crystal; symmetry; case; measured; method; remark; result
InZn2AgS4; I-4, tetragonal; -; -; r2SCAN; -; "rigidity modulus 24 GPa; Young's modulus (Y) 65 GPa"
(30-32)-oriented Fe2P-type Pd2Ge surface; -; -; -; r2SCAN; -; γ_surf 1.33 J/m^2
In5As3Se3; Pmm2; (100) surface; -; r2SCAN; -; γ_surf 0.48 J/m^2
Co3NiAs3S5; R3, rhombohedral; -; -; r2SCAN; -; bulk elastic modulus 124 GPa
(210)-oriented ordered In0.75Ga0.25Bi surface; P-43m, cubic; -; -; r2SCAN+rVV10; -; γ_surf 0.45 J/m^2
Lu8Y7MoO32; Cm, monoclinic; -; -; r2SCAN; the magnetic order is undecided; magnetic moment 0.02 μB/atom
fluorite CdF2; Fm-3m; no spin; CdF2 (Fm-3m): formation enthalpy = -700.9 kJ/mol; r2SCAN+rVV10; -; enthalpy of formation -2.53 eV per atom
GaSrAsO; Cmcm, orthorhombic; -; -; HSE06; -; calculated Eg^dir 1.27 eV
In4Co2Sc5; Pbam, orthorhombic; -; -; r2SCAN+rVV10; -; surface energy γ of the lowest-energy face in its most stable termination 1.23 J/m^2
1T-zirconium disulphide; -; -; -; rev-vdW-DF2; -; cell volume per atom 22.5 A^3/atom
K3Al2As3; P21/m; -; -; HSE06; -; calculated band-gap energy 2.09 eV
Al3Fe2; I4/mmm, tetragonal; -; -; r2SCAN; -; "crystallographic density Dx 5.17 g/cc; decomposition energy (negative if stable) 57 meV atom⁻¹; energy of cohesion 4.22 eV per atom; density of states at the Fermi level 0.55 per eV per atom"
ordered Hg0.75Cd0.25S; I-42m, tetragonal; -; -; the study of doping limits (r2SCAN+rVV10, against HSE06's band edges); -; "n-type doping limit below the conduction band minimum -0.76 eV; p-type Fermi-level pinning energy above the valence-band maximum -0.09 eV; lesser of the p-type doping limit above EV and the n-type doping limit below EC -0.76 eV"
chalcopyrite magnesium silicon diphosphide; -; gap: HSE06, wavelength: 589, thickness: 500; -; an independent-particle absorption spectrum (r2SCAN, shifted to HSE06's gap); -; "calculated optical absorption edge minus bandgap 0.84 eV; refractive index n (λ = 589 nm) 3.01; 589 nm birefringence 0.050"
Al3LaSrO7; Cmm2, orthorhombic; -; -; r2SCAN+rVV10; -; cell volume per atom 13.4 A^3/atom
(11-20)-oriented SnPt2Gd surface; P6_3/mmc, hexagonal; slab: large; -; learned potential, on a structure that it relaxed and DFT didn't; -; "H adsorption energy from a machine-learned potential (geometry optimized with that potential, not DFT) -0.68 eV; N adsorption energy from a machine-learned potential (geometry optimized with that potential, not DFT) 0.27 eV; adsorption energy of H relative to that of N from a machine-learned potential, on a structure relaxed with that potential rather than DFT -0.95 eV"
wurtzite ZnO; P63mc; -; density = 5.7 g/cm³ (zincite), cohesive energy = 728.18 kJ/mol (standard enthalpy of atomisation at 298 K); r2SCAN+rVV10; -; "crystallographic density Dx 5.75 g/cc; decomposition energy (negative if stable) -951 meV atom⁻¹; energy of cohesion 3.91 eV per atom"
diindium trisulfide; P6_1, hexagonal; -; In2S3 (R-3c): volume = 21.83 Å³/atom (diffraction); HSE06; -; cell volume per atom 27.0 A^3/atom
(110)-oriented chalcopyrite silver aluminum ditelluride surface; -; -; -; the study of adsorption in HSE06+D4 (starting from r2SCAN+rVV10's structures); -; E_ads of CO (HSE06+D4) -0.60 eV
BeCd3Se4; P-43m, cubic; Ag interstitial defect (Ag_i); -; r2SCAN+rVV10; in a cell of 16 atoms, may include the filling of a band; binding energy Eb of one inserted Ag atom -2.07 eV
PbCe2C2; C2/c, monoclinic; -; -; r2SCAN; -; magnetic moment 0.00 μB/atom
(01-2)-oriented Mo3Nb8CoO32 surface; P1, triclinic; -; -; r2SCAN; -; γ_surf 0.52 J/m^2
(100)-oriented LTT NiLa2O4 surface; -; -; -; r2SCAN; -; γ_surf 1.09 J/m^2
InZr3N2; P63/mmc; -; -; r2SCAN; -; "crystallographic density Dx 7.39 g/cc; decomposition energy (negative if stable) 26 meV atom⁻¹; energy of cohesion 6.28 eV per atom; density of states at the Fermi level 0.48 per eV per atom"
(241)-oriented OsNb15B16 surface; Cmm2, orthorhombic; -; -; r2SCAN; -; γ_surf 2.97 J/m^2
Rh2Ni; Immm, orthorhombic; -; -; r2SCAN; -; "crystallographic density Dx 11.40 g/cc; decomposition energy (negative if stable) 41 meV atom⁻¹; energy of cohesion 5.14 eV per atom; density of states at the Fermi level 1.39 per eV per atom"
W4Mo; I4/m; -; -; r2SCAN; -; "rigidity modulus 153 GPa; Young's modulus (Y) 395 GPa"
PdNi4Hf; F-43m, cubic; -; -; PBEsol; -; cell volume per atom 12.4 A^3/atom
RuTi12Zr3Ba16O48; P1, triclinic; -; -; HSEsol; -; enthalpy of formation -3.29 eV per atom
Ba5Sb2O2; C2/m, monoclinic; -; -; r2SCAN; -; enthalpy of formation -1.87 eV per atom
(001)-oriented V2ZrN surface; P4/nmm, tetragonal; -; -; r2SCAN; on (001), N next to Zr, H to N; EFS(NH3 dissociation, adjacent fragments, r²SCAN) 0.12 eV
V2TiO4; Cmmm, orthorhombic; -; -; r2SCAN+U; -; enthalpy of formation -2.63 eV per atom